monoclinic YInGa4N6 (space group Cm, no. 8), +3.6% biaxial strain in the (010) plane, other dimensions held; PET-MAD-S 1.6+D3(BJ) (machine-learned potential); energy relative to the unstrained cell 36.97 meV/atom; mean in-plane stress, positive in tension 11.96 GPa
orthorhombic Sr3Zr2TiO9 (space group Cmmm, no. 65), +0.75% shear strain between [010] and [100]; MACE-MPA-0 (machine-learned potential); energy relative to the unstrained cell 0.165 meV/atom; shear stress 0.536 GPa
Cd5S4Se (space group R3m); DFT (LDA); calculated band gap 0.53 eV
orthorhombic perovskite sodium magnesium fluoride, +0.75% biaxial strain in the (001) plane; DFT-PBEsol (remark: without LO-TO splitting); highest zone-center phonon 479 cm-1
orthorhombic BaSn (space group Cmcm, no. 63); DFT (LDA); calculated band gap 0.00 eV
tetragonal Fe2Co3Ni3 (space group P-4m2, no. 115); RPBE; volume 11.4 Å³/atom
tetragonal CoAgAl2 (space group P4mm, no. 99); DFT-PBEsol; density 6.519 g/cm³; mean distance to the nearest neighbour 2.495 Å; lattice constant a 3.190 Å; lattice constant c 5.525 Å; mean distance from the Ag site to its 14 nearest neighbours 2.858 Å
diamond-cubic germanium; PET-OMAD-S (machine-learned potential); volume 22.8 Å³/atom [experiment: volume = 22.63 Å³/atom (diffraction)]
hexagonal Ba2Hf2P3Cl3 (space group P-6m2, no. 187), -4.5% biaxial strain in the (0001) plane, other dimensions held; DFT-PBEsol; mean distance to the nearest neighbour 2.690 Å; shortest distance from Hf to its first shell of neighbours 2.547 Å; longest distance from Hf to its first shell of neighbours 2.734 Å
monoclinic Ru2CoNiSi8 (space group C2/m, no. 12); MACE-MPA-0 (machine-learned potential); volume 14.1 Å³/atom
orthorhombic NiW (space group Pmm2, no. 25), -0.5% biaxial strain in the (001) plane; DFT-PBEsol; calculated band gap 0.00 eV
monoclinic Pd2NiPtGe4 (space group Pm, no. 6), -1.6% biaxial strain in the (001) plane; DFT (LDA); volume 14.9 Å³/atom
monoclinic NbPtS4 (space group C2/m, no. 12), at 0.5 GPa; DFT (LDA); volume 17.9 Å³/atom
Mo3CoB3 (space group Cmcm); DFT-PBE; formation energy -0.51 eV/atom
V2W3 (space group C2/m), +1.2% uniaxial strain along [001]; PET-MAD-S 1.6 (machine-learned potential); volume 15.1 Å³/atom
orthorhombic Mg5S3SeTe (space group Imm2, no. 44), at 8 GPa; DFT-PBE; volume 21.0 Å³/atom